First-principles data

Crystal, Symmetry, Case, expt., Functional, Remark, Result
Sn4GeTe4Se, R3m, -, -, HSE06, -, calculated bandgap energy 0.4 eV
Hf7SiO16, P1, Si_i defect, -, r2SCAN, with the framework broken, single-atom silicon binding energy in the host -4.17 eV
ZrFe3Ge2, Pmmn, -, -, r2SCAN, -, volume 15 Å3/atom
Mg3Al4Rh(HPO4)4(PO4)4·8H2O, P1, -, -, HSE06, -, calculated bandgap energy 3.5 eV
Y12Ag5In(112) slab, Immm, -, -, r2SCAN, -, E_surf 1.1 J/m^2
HfW2O8, C2/c, -, -, "HSE06 with spin-orbit coupling where it matters, over all directions", -, electron effective mass m* 1.57 m_0
TiNb4Mo3, Pmmm, (010) surface, -, r2SCAN, -, E_surf 2.5 J/m^2
Zr2TlN, P63/mmc, -, -, r2SCAN, -, volume 18 Å3/atom
La3V2N6(103) slab, I4/mmm, slab: large, -, r2SCAN, -, meta-GGA (r2SCAN) adsorption energy for *O -2.504 eV
Pb6Ta8O25, C2, -, -, HSE06, -, net magnetization 0.0 μ_B/atom
YZrRu2, P4/mmm, -, -, r2SCAN+rVV10, -, enthalpy of formation -0.5 eV atom⁻¹
TiRhZn(0001) slab, P-3m1, -, -, r2SCAN, -, E_surf 1.7 J/m^2
Be2PN3, Cmc2_1, -, -, r2SCAN, -, mass per unit volume 3.23 g cm⁻³; energy above the convex hull of competing phases -164 meV per atom; crystal binding energy relative to isolated atoms 5.39 eV atom⁻¹
V3MoO6, R3, start: r²SCAN+U, -, spin-polarised G₀W₀@r2SCAN+U, -, r²SCAN+U-based G₀W₀ offset of the lowest unoccupied d level above the conduction band edge 0.00 eV
AlSiCN, P3m1, -, -, r2SCAN+rVV10, -, mass per unit volume 3.26 g cm⁻³; energy above the convex hull of competing phases 40 meV per atom; crystal binding energy relative to isolated atoms 6.23 eV atom⁻¹
CdInGeAs3, Cm, -, -, r2SCAN+rVV10, -, compression modulus 61 GPa
FeGe, C2/m, dilute Ga solute, -, r2SCAN, -, Ga solution energy E_sol -0.36 eV; Ga dissolution enthalpy under solute-saturated conditions -0.15 eV; misfit volume of Ga -0.5 Å^3
Tb3GaO6, Cmc21, -, -, HSE06, 4f levels left out, calculated Eg^dir 5.49 eV; calculated E_gap with SO coupling 5.35 eV
A15 Mo3Ir, -, -, -, r2SCAN, -, net magnetization 0.0 μ_B/atom
ZrCoSiH, P4/nmm, -, -, r2SCAN, -, minimum site-exchange energy of two unlike atoms 2.97 eV
β-As2Te3, -, Zn_i defect, -, "the study of a defect (r2SCAN+rVV10, against HSE06's band edges)", -, "defect formation energy E_f (EF at midgap, most favorable chemical potentials) 1.37 eV; interstitial E_f at EF = Eg/2 (elemental chemical potential) 0.30 eV"
pyroxene-type BiGaO3, -, -, -, DD-RSH-CAM with spin-orbit coupling, -, calculated bandgap energy 3.7 eV
HfZr2O(11-1) slab, C2/c, -, -, r2SCAN, -, electron work function 3.6 eV
vacancy-ordered double perovskite Rb2SnBr6, Fm-3m, -, -, r2SCAN+rVV10, -, volume 33 Å3/atom
Co2FeGa, Fm-3m, -, -, r2SCAN, -, vF (rms) 6.82 10⁵ m/s; unscreened plasma frequency along a 5.96 eV; b-axis plasma energy ħω_p 5.96 eV; unscreened plasma frequency along c 5.96 eV
La4AsS3, I4/mmm, -, -, r2SCAN+rVV10, -, elongation of the Wulff shape 1; flatness of the Wulff polyhedron 1; mean surface energy of the equilibrium morphology 0.81 J/m^2; E_form (5 nm NP) -2.121 eV atom⁻¹; contribution of {001} to the surface area of the equilibrium crystal shape (ECS) 33.2 %
Ti47In16Sb, Cm, -, -, r2SCAN, the magnetic order is undecided, largest atom-resolved magnetic moment 1.06 Bohr magnetons; Js 0.02 T; absolute spin polarisation at the Fermi level 8 %
ε-FeSi-type NiSi, -, -, NiSi (Pnma): volume 12.15 Å³/atom (diffraction), r2SCAN, -, volume 11 Å3/atom
HfZrCo4B4, P4/mmm, -, -, r2SCAN, -, compression modulus 252 GPa
Rh2As, Pnma, Al_i defect, -, r2SCAN, with the framework broken, single-atom aluminum binding energy in the host -0.89 eV
Zr5Se8(100) slab, Cm, -, -, r2SCAN+rVV10, -, E_surf 0.2 J/m^2
In32P31S(221) slab, P-43m, -, -, r2SCAN+rVV10, -, E_surf 1.0 J/m^2